Calculated properties

| crystal | symmetry | case | method | remark | mean electron effective mass [electron masses] | experimental value |
|---|---|---|---|---|---|---|
| BaPbHf2O6 | No. 123 | - | PBE | doubtful | 0.84 | - |
| CuPt-ordered In0.5Ga0.5P | No. 160 | (0001) plane strained biaxially by +0.75% | mBJ | - | 0.14 | In0.5Ga0.5P (partially ordered, R3m): electron mass 0.08 m_e (film, from linear shift of interface free-electron to acceptor line in GaAs/In0.5Ga0.5P heterostructure, magneto-photoluminescence) |
| CdMnO3 | No. 140 | - | PBE | doubtful: the gap is so narrow that the bands may be inverted | 0.46 | - |
| Zr3Ge3N8 | No. 5 | +1% (100) biaxial strain, out-of-plane dimension fixed | LDA | - | 0.71 | - |
| Pb6HgZnSe8 | No. 10 | - | PBE | - | 0.18 | - |
| cubic SrTiO3 | Pm-3m | +1.5% biaxial strain in the (001) plane, other dimensions held | PBEsol | - | 0.55 | SrTiO3 (Pm-3m): electron mass 1.5 mₑ (a cyclotron mass, at a low temperature, by quantum oscillations, on electron-doped single crystals) |
| InGa2Al3N6 | No. 156 | -2% uniaxial strain parallel to [0001] | PBEsol | - | 0.26 | - |
| MoSSe | - | free-standing 2D crystal, in-plane uniaxial ε = +1.6%, ⊥ shortest lattice translation, other dimensions kept constant | GFN1-xTB (tight binding) | - | 0.56 | - |
| Ga3AlB2N6 | No. 8 | - | PBEsol | - | 0.39 | - |
| BN | F-43m | - | PBEsol | - | 0.38 | - |
| ordered Cd0.25Zn0.75O | No. 6 | (001) plane strained biaxially by +1.5% | PBE | doubtful: the gap is so narrow that the bands may be inverted | 0.07 | - |
| YInTe2Cl2 | - | free-standing 2D crystal, +1.2% in-plane biaxial strain | revPBE | - | 0.79 | - |
| ordered SnS0.75Se1.25 | No. 8 | - | LDA | doubtful: the gap is so narrow that the bands may be inverted | 0.25 | - |
| ordered Hf0.5Zr0.5Se2 | - | free-standing 2D crystal, +2% in-plane biaxial strain | rSCAN | doubtful | 0.37 | - |
| AgH4SbO4 | No. 10 | - | PBE+D3(BJ) | - | 0.59 | - |
| Ba2ZrTiO6 | No. 123 | -1% uniaxial strain parallel to [001] | PBEsol | doubtful | 0.66 | - |
| ScIn2N3 | P3m1 | - | LDA | - | 0.14 | - |
| B3PAsSb | P3m1 | - | PBEsol | - | 0.31 | - |
| ordered GeS0.5Se0.5 | - | free-standing 2D crystal, -2.4% in-plane biaxial strain | PBE | doubtful | 0.23 | - |
| NaLaZr2O6 | Pmm2 | at 3 GPa | PBE | - | 0.88 | - |
| LiAuS2 | P1 | - | PBEsol | - | 0.67 | - |
| tungsten(IV) sulfide (WS2) | No. 194 | +0.75% uniaxial strain parallel to [1-100] | LDA | doubtful | 0.50 | - |
| ordered Hg0.5Zn0.5S | No. 186 | - | r2SCAN | - | 0.10 | - |
| B6N5As | No. 155 | 1.5 GPa | GFN1-xTB (tight binding) | - | 0.84 | - |
| zinc-blende gallium monophosphide | No. 216 | ε = +2% along [110], all other strain components zero | PBE+D3 | - | 0.19 | GaP (F-43m): electron mass 0.25 m_e (n-type, cyclotron mass, B along [100], pulsed-field cyclotron resonance) |
| zirconium(IV) bromide (ZrBr4) | No. 13 | (001) plane strained biaxially by +3% | rev-vdW-DF2 | doubtful: the k-points may have missed a band edge, or a crossing of bands | 3.18 | - |
| Bi4O3S3 | No. 5 | - | PBE+D3(BJ) | - | 0.27 | - |
| CdZnV2O7 | C2 | - | PBE | doubtful | 2.04 | - |
| o-hafnium(IV) oxide | No. 29 | (001) plane strained biaxially by +1.5% | PBE | - | 1.89 | - |
| B1 lithium fluoride | - | 10 GPa | PBEsol | - | 0.98 | - |
| SnMgGe2N4 | Cm | - | PBEsol | - | 0.58 | - |
| MgZnSn4O10 | Amm2 | - | r2SCAN | - | 0.27 | - |